DFT results

Experimentally, CuScO2 (R-3m) has a volume of 12.75 Å³/atom (diffraction). Within HSE06, delafossite CuScO2 (R-3m) is found to have a V/N of 12.8 Å3/atom.
GaCd5Mg12Se6S12 (Cm) was studied in HSEsol, where its V/N equals 24.1 Å3/atom.